Al₄CoTi (Amm2, no. 38)
functional: r2SCAN
N(E) within ~0.2 eV of EF: 0.556 states/eV per atom

Sn2Si5C2Ge5 (P1), neutral Ge-on-Sn antisite (next to 4 Ge), 28-atom cell
functional: HISS
N(E) within ~0.4 eV of EF: 0.066 states/eV per atom

Al₃Cu₂Pt₃ (P4mm, no. 99), cadmium at the copper position (CdCu) (next to 8 Al and 4 Pt), on 1 of 8 sublattice sites
functional: HSE06
N(E) within ~0.4 eV of EF: 0.292 states/eV per atom

InSb₂Se₃ (P3̄m1, no. 164), neutral missing antimony atom (VSb) (3-fold site), cell size N_atoms = 48
functional: HSE06+D3(BJ)
remark: doubtful
net spin magnetization integrated over the cell: 0.500 Bohr magnetons
highest spin moment of any atom: 0.072 Bohr magnetons

Fe₂La₂NP₂ (C2/m, no. 12), (1 1 0) surface plane, 6.9 Å slab
functional: PBEsol
N(E) within ~0.2 eV of EF: 0.679 states/eV per atom

Ge₁₁Si₃Sn₂ (Pm, no. 6)
functional: r2SCAN
unit-cell edge length a: 7.043 Å
lattice parameter b: 4.060 Å
c-axis length: 13.47 Å

EuAu2Ge2 (I4/mmm), (100) surface, 8.8 Å film
functional: HISS
work function Φ: 4.35 eV

S₃SbY (P2₁/m, no. 11), (0 1 0) surface plane, 6.1 Å slab
functional: r²SCAN+SOC
remark: doubtful: it includes the strain energy of another functional's geometry
surface formation energy: 0.61 J/m^2

Ag₃K₃Sb₂ (R3̄m, no. 166), neutral missing silver atom (VAg), cell size N_atoms = 32
functional: PBEsol
remark: doubtful
net spin magnetization integrated over the cell: 0.105 Bohr magnetons
highest spin moment of any atom: 0.015 Bohr magnetons

AlCu₄Zn (C2/m, no. 12), gallium at the zinc position (GaZn), on 1 of 6 sublattice sites
functional: r2SCAN
substitutional energy: -0.04 eV

Co₁₂NbTaW₂ (Fmm2, no. 42)
functional: PBEsol
average volume per atom: 11.4 Å³/atom

AsFe₄O₁₁P (P1, no. 1)
functional: SevenNet-l3i5 (machine-learned potential)
remark: not the ground state
average volume per atom: 11.5 Å³/atom

Ca4ZnO5 (I4), (110) surface, 10.4 Å film
functional: LDA
theoretical band gap: 2.38 eV

AsBaGaRh₂ (I4mm, no. 107), mercury at the gallium position (HgGa), on 1 of 5 sublattice sites
functional: r2SCAN
substitutional energy: 1.24 eV

Pt3S2Se2Te2 (P3m1), N substituting for S (site 2 of 2), 1 in 8
functional: r²SCAN+D3(BJ)
N(E) within ~0.4 eV of EF: 0.244 states/eV per atom

Mn2FeGe3 (Cmmm), neutral Ge vacancy (site 1 of 2), 36-atom cell
functional: HSE06
N(E) within ~0.4 eV of EF: 0.345 states/eV per atom
spin polarization P close to the Fermi level: -4.81 %
highest spin moment of any atom: 3.643 Bohr magnetons

Ga₂Mg (I4/mmm, no. 139)
functional: r2SCAN
average volume per atom: 18.4 Å³/atom
experimental value: Ga2Mg (P63/mmc): volume = 19.01 Å³/atom (diffraction)

AgNi5Te8 (I-4m2), neutral Ag-on-Ni antisite (4-fold site), 28-atom cell, from the pure elements
functional: PBEsol
E_form: 0.33 eV

CdO, (101̄0)-oriented film, thickness ~13 Å, S replacing the outermost O atoms
functional: PBEsol
work function Φ: 5.51 eV

Hf₂S₃ (R3̄, no. 148), (112̄0) surface plane, 6.1 Å slab
functional: PBEsol
surface formation energy: 1.02 J/m^2

Hf₄InN₃ (P6₃/mmc, no. 194), carbon at the nitrogen position (CN) (site 2 of 2), on 1 of 18 sublattice sites
functional: SevenNet-l3i5 (machine-learned potential)
substitutional energy: 1.15 eV

Ag₃Pd (P6₃/mmc, no. 194), neutral silver-on-palladium antisite defect (AgPd), 24-atom cell, Pd-rich growth conditions
functional: HSE06
remark: doubtful: it includes the strain energy of another functional's geometry
E_form: 0.50 eV

C14 Laves phase ScTc₂ (P6₃/mmc, no. 194)
functional: PBEsol
N(E) within ~0.4 eV of EF: 0.905 states/eV per atom

Rh₂Si₂Yb (I4/mmm, no. 139), neutral silicon-on-rhodium antisite defect (SiRh), vs. pure elements, 25 atoms/cell
functional: OFR2
remark: doubtful: it includes the strain energy of another functional's geometry
E_form: 2.68 eV